Computed values

crystal, symmetry, functional, remark, enthalpy of formation [eV per atom], lab value
monoclinic TiSnPt2S7Te, "Cm, #8", DFT-PBEsol, -, -0.61, -
tetragonal MoCo4, "I4/m, #87", MACE-MPA-0 (machine-learned potential), -, 0.05, -
rhombohedral ordered Sn0.3Ge0.6Si0.1, "R3m, #160", rev-vdW-DF2, -, 0.07, -
monoclinic ZrSeS4, "P2/m, #10", HSE06+D3(BJ), -, -0.78, -
CuAu2AgIn, P3m1, DFT-PBEsol, -, 0.00, -
monoclinic KTl2TaO4, "Cm, #8", SevenNet-l3i5 (machine-learned potential), -, -1.87, -
CsYLuF7, Amm2, SevenNet-0 (machine-learned potential), -, -3.89, -
tetragonal Hf2WAg, "P4/mmm, #123", DFT (LDA), -, -0.08, -
tetragonal BaAl2GaSi, "I4mm, #107", DFT-PBEsol, -, -0.36, -
rhombohedral Mo3TeS8, "R-3m, #166", rVV10, -, -0.40, -
orthorhombic CGeSi4, "Imm2, #44", DFT-HSE06, doubtful: it includes the strain energy of another functional's geometry, 0.28, -
rhombohedral ordered K0.2Na0.8F, "R-3m, #166", DFT-PBEsol, -, -2.69, -
tetragonal Ag2BC2, "I4/mmm, #139", DFT-HSE06, -, 1.33, -
monoclinic Au2Ag2In, "C2/m, #12", optB88-vdW, doubtful: it includes the strain energy of another functional's geometry, -0.10, -
rhombohedral MoSiC2, "R3m, #160", PET-OMAD-S (machine-learned potential), -, 0.25, -
rhombohedral Nb3MoS8, "R3m, #160", DFT-r2SCAN, doubtful: it includes the strain energy of another functional's geometry, -1.16, -
tetragonal SrTiO3, I4/mcm, LAK, doubtful: it includes the strain energy of another functional's geometry, -3.51, "SrTiO3 (perovskite, Pm-3m): formation enthalpy = -1653 kJ/mol (galvanic cell measurements)"
hexagonal RbCaAt3, "P6_3/mmc, #194", AM05+SOC, -, -1.21, -
trigonal PbGe4Si, "P3m1, #156", DFT-HSE06, doubtful: it includes the strain energy of another functional's geometry, 0.18, -
monoclinic Al3InGa2As2P4, "C2, #5", DFT-HSE06, -, -0.55, -
ScTiCu4In2, P4/mmm, PET-OMat-S (machine-learned potential), -, -0.22, -
orthorhombic ordered PbSe0.75Te0.25, "Imm2, #44", DFT (LDA), doubtful: it includes the strain energy of another functional's geometry, -0.34, -
Ti2W2GeSi, P4mm, DFT-r2SCAN, -, -0.37, -
monoclinic Ta4V2N3, "C2/m, #12", DFT-PBEsol, -, -1.04, -
TiGaSi, Cmcm, SevenNet-0 (machine-learned potential), -, -0.52, -
cubic Cs2AgGaF6, "Fm-3m, #225", PET-MAD-S 1.6 (machine-learned potential), -, -2.71, -
Al3B2P3As2, R3m, DFT-r2SCAN, -, -0.31, -
Sn3Si2, Imm2, DFT (LDA), -, 0.14, -
rhombohedral Ti3C2, "R-3c, #167", MACE-MPA-0 (machine-learned potential), -, -0.75, -
orthorhombic ordered Ta0.5Nb0.5, "Cmme, #67", DFT-PBEsol, -, 0.00, -
monoclinic Sr2Ga2O5, "C2/m, #12", DFT-PBEsol, -, -2.33, -
monoclinic La2YScO8, "Cm, #8", DFT-PBEsol, -, -2.93, -